DFT results

Q: What does r²SCAN give for orthorhombic Zr3W in Immm, orthorhombic?
A: The transverse speed of sound in a polycrystal is 2.310 km/s and the elastic Debye temperature is 278.4 K.

Q: What does r²SCAN give for rhombohedral BaLa2Ir in R-3m, rhombohedral (+1% biaxial (0001) strain at constant perpendicular cell length)?
A: The mean distance to the nearest neighbour is 3.253 Å, the shortest distance from Ir to its first shell of neighbours is 2.892 Å and the longest distance from Ir to its first shell of neighbours is 2.892 Å.

Q: What does GGA-PBEsol give for rhombohedral Nb2Fe3Mo in R-3m, rhombohedral?
A: The density of states within about 0.2 eV of the Fermi level is 1.286 states/eV per atom, the shear modulus (Hill average) is 104.1 GPa, the Young's modulus (Hill average) is 275.2 GPa, the elastic constant C11 is 411.2 GPa, the elastic constant C12 is 164.3 GPa and the elastic constant C13 is 186.8 GPa.

Task: estimate the TPSS result for orthorhombic ZrRu3N4 in Cmmm, orthorhombic (at 6 gigapascals).
Answer: density of states within about 0.2 eV of the Fermi level 0.887 states/eV per atom

Q: What does PET-MAD-S 1.6 (machine-learned potential) give for Hf3MoN3 in R3m?
A: The volume is 12.6 Å³/atom.

Task: estimate the PET-OMat-S (machine-learned potential) result for tetragonal CrPt4PdP in P4/mmm, tetragonal.
Answer: lowest optical phonon at the zone centre (negative if imaginary) 58.71 cm⁻¹

Task: estimate the GGA-PBEsol result for triclinic MgGa2SSe3 in P1, triclinic (+2% uniaxial deformation along [001]).
Answer: volume 24.5 Å³/atom

Q: What does PBE0 give for ZnSnO3 in R-3c?
A: The calculated smallest direct gap is 3.847 eV.
In the lab, ZnSnO3 (R-3) shows a band gap of 3.7 eV (powder, optical absorption).

Task: estimate the GGA-PBEsol result for BaNbP2 in R-3m.
Answer: formation energy -0.85 eV/atom

Q: What does PBEsol+DMFT give for cubic TiFe4In in F-43m, cubic?
A: The largest lasting moment of a d shell in the paramagnet is 1.042 μB, the largest instantaneous moment of a d shell is 2.025 μB and the mass enhancement of the quasiparticles is 2.529.

Q: What does WC give for monoclinic AgMgPS2O2 in C2, monoclinic?
A: The hole mass (harmonic mean over directions) is 1.426 m_e.

Q: What does r2SCAN0 give for monoclinic LuBiH2O2S2 in Pm, monoclinic?
A: The calculated smallest direct gap is 4.244 eV.

Q: What does MACE-MPA-0 (machine-learned potential) give for triclinic Ta2P2SO in P-1, triclinic?
A: The lowest optical phonon at the zone centre (negative if imaginary) is 71.06 cm⁻¹.

Task: estimate the PET-OMat-S+D3(BJ) (machine-learned potential) result for Ga2TeSe in P63mc (-0.8% biaxial strain in the (0001) plane).
Answer: energy relative to the unstrained cell 1.042 meV/atom and mean in-plane stress, positive in tension -0.780 GPa

Q: What does LAK give for rhombohedral TaRuNiSi3 in R3m, rhombohedral (remark: doubtful: it includes the strain energy of another functional's geometry)?
A: The formation energy is -0.26 eV/atom.

Q: What does rSCAN give for rhombohedral potassium azide in R-3m, rhombohedral?
A: The mean electron effective mass is 1.04 m_e.